* Ba2CuO3 (Immm): r²SCAN+U theoretical lowest direct bandgap 1.54 eV
* Ca2Mg3CdNiS7 (R3m): DFT-r2SCAN site magnetic moment (max.) 1.46 μB, saturation magnetisation μ_0M_s 0.00 T, magnetic energy difference ΔE = E_other − EFM (lowest-energy other order) -7.3 meV per magnetic atom
* Y3GaO6 (Pm), no spin: r²SCAN+U D_calc 5.59 g/cc
* PNSe (Cmc21), no spin: r²SCAN+rVV10 average volume per atom 18.4 A^3/atom
* NaSrCd2GeBi (P21/m): DFT-r2SCAN incompressibility 40 GPa
* PbTiO2 (Cmcm), no spin: r²SCAN+U+rVV10 average volume per atom 16.6 A^3/atom
* ZrFe3Co8Al4 (Pm-3m): DFT-r2SCAN D_calc 7.28 g/cc, ΔE vs. competing phases 47 meV/atom, atomization energy per atom 4.86 eV per atom, electronic density of states at the Fermi level N(EF) 0.16 per eV per atom
* HfTa2O7 (Pnma): r²SCAN+rVV10 average volume per atom 12.2 A^3/atom
* MnCr2VTe6 (R-3): SCAN site magnetic moment (max.) 4.15 μB, saturation magnetisation μ_0M_s 0.55 T, magnitude of the spin polarization at the Fermi level 91 %, magnetic energy difference ΔE = E_other − EFM (lowest-energy other order) 47 meV per magnetic atom
* NbCo2 (I4/mmm), double counting: fixed, bands: r2scan, kelvin: 300: r²SCAN+DMFT at 300 K with a fixed double counting, paramagnetic band gap of the paramagnetic state from DMFT 0.0 eV, largest long-lived local moment along one axis in paramagnetic DMFT 0.51 μB, largest single-axis instantaneous local moment from dynamical mean-field theory 1.72 μB [lab value: NbCo2 (MgCu2 type, Fd-3m): band gap 0 eV (a metal, no gap)]
* Pt3RhO5 (P1): DFT-r2SCAN average volume per atom 12.4 A^3/atom
* Mn2CrSbS6 (Cc): r²SCAN+rVV10 (remark: the magnetic order is undecided) site magnetic moment (max.) 4.06 μB, saturation magnetisation μ_0M_s 0.36 T, magnitude of the spin polarization at the Fermi level 18 %, magnetic energy difference ΔE = E_other − EFM (lowest-energy other order) -1 meV per magnetic atom
* FeIn2Se3S (R3m): r²SCAN+rVV10 (remark: the magnetic order is undecided) net spin moment 0.00 μB per atom
* Ir3Ge7 (Im-3m): DFT-r2SCAN average volume per atom 16.5 A^3/atom
* Ge2S3F2 (P21/c): DFT-r2SCAN D_calc 2.93 g/cc, ΔE vs. competing phases -5 meV/atom, atomization energy per atom 3.79 eV per atom
* pyrochlore iron(III) fluoride: r²SCAN+U net spin moment 0.00 μB per atom
* WSi2B2 (Aea2): DFT-HSE06 theoretical bandgap energy 1.47 eV
* V3In2Sn5 (P6/mmm): DFT-r2SCAN average volume per atom 27.4 A^3/atom
* Ag2GaBO4 (P21/c): DFT-r2SCAN theoretical lowest direct bandgap 1.49 eV
* La2Yb2Te5 (Pnma): r²SCAN+rVV10 average volume per atom 32.4 A^3/atom
* Ti2FeCo2Sb3 (P3m1): DFT-r2SCAN incompressibility 111 GPa
* NbSiSb (P4/nmm), no spin: r²SCAN+rVV10 formation energy -0.49 eV per atom
* Fe11CoB24 (Cmc21): DFT-r2SCAN formation energy -0.13 eV per atom
* YIn3N4 (P3m1): DFT-r2SCAN formation energy -0.50 eV per atom
* sodium beryllate (C2/m): the RPA on the volume (on PBEsol's orbitals) RPA equilibrium volume 13.44 A^3/atom [lab value: Na2BeO2 (P21): volume 11.89 Å³/atom (diffraction)]
* La3Zr5Ta2 (Pmmn): DFT-r2SCAN formation energy 0.07 eV per atom
* Li2Mn2GeO5 (Cm): DFT-r2SCAN net spin moment 0.00 μB per atom
* β-MnO2 (P42/mnm), element: Mn: PBEsol+U+V average Hubbard interaction ⟨U⟩ by the linear-response (LR) method 7.71 eV, linear-response inter-site V averaged over the ligands 1.44 eV, d-orbital contribution to the valence band maximum from PBEsol+U+V 0.00 %
* NaFe4In2SbO12 (Pmma): r²SCANh net spin moment 0.00 μB per atom
* BiZr2O2 (I4/mmm): DFT-r2SCAN formation energy -2.37 eV per atom
* Y2PtAs2 (P63/mmc): DFT-r2SCAN average volume per atom 22.2 A^3/atom
* lanthanum sulfide (R-3c): r²SCAN+rVV10 average volume per atom 29.4 A^3/atom [lab value: La2S3 (Pnma): volume 25.78 Å³/atom (diffraction)]